* ThZr2O6 (space group #12): MACE-MPA-0 (machine-learned potential) minimum optical phonon frequency ω_min at the Γ point (imaginary modes negative) 92.85 cm^-1
* wolframite-type ScNbO4, ε_biax = -1% in the (001) plane: DFT-PBEsol elastic strain energy 2.424 meV atom⁻¹, mean biaxial stress (tension positive) -3.035 GPa
* Cd6S2Se3Te (space group #156): DFT (r2SCAN) hole eff. mass (directional harmonic avg.) 0.305 m0
* Nb3Mo3CoAg (space group R3): DFT-PBE lattice constant a 7.149 Å, cell length c 8.789 Å, crystal density 9.390 g/cm³, ⟨d_NN⟩ 2.548 Å, d_min(Ag–first shell) 2.833 Å, maximum distance from Ag to its first-shell neighbors 2.858 Å
* Ru7Ni3 (space group Amm2): DFT (r2SCAN) volume 13 Å³ per atom
* ordered MoSe0.5Te1.5 (space group #187), -3% (0001) biaxial strain, out-of-plane dimension fixed: DFT (LDA) (remark: doubtful: the gap is so narrow that the bands may be crossed or inverted) computed band gap 0.1 eV
* Nb2Cd3Bi4 (space group #215): DFT-PBEsol formation energy 0.5 eV per atom
* In2Ga3PAs4 (space group R3m), at 4 GPa: DFT-PBEsol computed minimum vertical band gap 0.220 eV
* CaSn2CdO4 (space group Pm), at 1.5 GPa: DFT-PBE volume 19 Å³ per atom
* ordered Sn0.5Ge0.5S1.5Se0.5 (space group #46): DFT-PBE volume 24 Å³ per atom
* TiAl2 (space group #65), ε_biax = +0.75% in the (001) plane: PET-OMat-S (machine-learned potential) elastic strain energy 1.087 meV atom⁻¹, mean biaxial stress (tension positive) 1.405 GPa
* SrV4O10 (space group P-1): DFT (r2SCAN) maximum atom-resolved spin moment 0.930 μ_B
* GaS (space group R3m): r²SCAN+D3(BJ) crystal density 3.945 g/cm³, ⟨d_NN⟩ 2.326 Å, lattice constant a 3.577 Å, cell length c 23.20 Å, mean bond length between the S site and its 3 nearest neighbours 2.326 Å; vs measured: a = 3.601, c = 23.38 Å (3-layer polytype, powder, X-ray diffraction); GaS (hexagonal, P63/mmc): density = 3.75 g/cm³
* Sn3CdO4 (space group #8): DFT (LDA) hole eff. mass (directional harmonic avg.) 1.534 m0
* AuPb2Sn2 (space group #37), ε_biax = +2% in the (001) plane: DFT-PBEsol near-Fermi-level density of states (DOS, window half-width ≈ 0.2 eV) 0.539 states/eV per atom, elastic strain energy 2.895 meV atom⁻¹, mean biaxial stress (tension positive) 0.912 GPa
* Pd2NiPtGe4 (space group #6), ε_biax = -1.5% in the (100) plane: SevenNet-l3i5 (machine-learned potential) elastic strain energy 2.324 meV atom⁻¹, mean biaxial stress (tension positive) -1.533 GPa
* Ba2ZrSnO6 (space group P4/mmm): MACE-MPA-0 (machine-learned potential) (remark: without LO-TO splitting) maximum zone-center phonon frequency (no LO-TO splitting) 687 cm^-1
* Rb6AuCuO2 (space group P-6m2): PBE0 computed minimum vertical band gap 2.812 eV
* ordered In0.5Ga0.5AlO3 (space group #6): PBE0@PBE computed minimum vertical band gap 4.416 eV
* ordered Mg0.25Cd0.75Te (space group #156), under uniaxial strain of +1% in the [11-20] direction: MACE-MPA-0 (machine-learned potential) elastic strain energy 0.358 meV atom⁻¹, σ (uniaxial, tension positive) 0.315 GPa
* SiO2 (space group #9), under uniaxial strain of -1.2% in the [010] direction: DFT (r2SCAN) m_e* 0.55 m0; vs measured: SiO2 (amorphous): electron mass = 0.5 m_e (film, tunnelling effective mass, thermally grown thin oxide, Fowler-Nordheim tunnelling)
* AuScO2 (space group #123): r²SCAN+D3(BJ) near-Fermi-level density of states (DOS, window half-width ≈ 0.2 eV) 0.471 states/eV per atom, average Fermi velocity 2.558 10⁵ m/s
* Ge3HfO8 (space group P2/m): GW (G₀W₀@PBE) computed minimum vertical band gap 3.386 eV
* NbCo2Ni (space group P4/mmm): PET-OMat-S (machine-learned potential) volume 13 Å³ per atom
* WC-type TaC (space group #187): DFT (LDA) (remark: without LO-TO splitting) maximum zone-center phonon frequency (no LO-TO splitting) 535 cm^-1
* C15b ZrCu5: DFT-PBEsol formation energy -0.1 eV per atom
* YB6 (space group #221): DFT (r2SCAN) incompressibility 180 GPa; vs measured: bulk modulus = 165.9 GPa (cubic CaB6-type, 300 K, synchrotron X-ray diffraction in diamond anvil cell)
* GaSb-I, ε_biax = +2.4% in the (110) plane: DFT (LDA) minimum optical phonon frequency ω_min at the Γ point (imaginary modes negative) 212.5 cm^-1
* L10 CoPt (space group P4/mmm): DFT (r2SCAN) near-Fermi-level density of states (DOS, window half-width ≈ 0.2 eV) 0.737 states/eV per atom, average Fermi velocity 4.694 10⁵ m/s, spin polarization near the Fermi level -59.49 %, maximum atom-resolved spin moment 2.146 μ_B; vs measured: ordered moment = 1.7 μB (for Co, on a powder)
* ordered NaAuTe0.5Se0.5 (space group #99), under an applied pressure of 1.5 GPa: DFT-PBEsol minimum optical phonon frequency ω_min at the Γ point (imaginary modes negative) -64.29 cm^-1
* ordered YNi4Ga0.5Al0.5 (space group #65), ε_biax = +1% in the (010) plane: optB88-vdW near-Fermi-level density of states (DOS, window half-width ≈ 0.4 eV) 0.642 states/eV per atom
* HfVO4 (space group #123), under an applied pressure of 3 GPa: DFT-PBE near-Fermi-level density of states (DOS, window half-width ≈ 0.2 eV) 0.284 states/eV per atom, spin polarization near the Fermi level 100 %, maximum atom-resolved spin moment 1.228 μ_B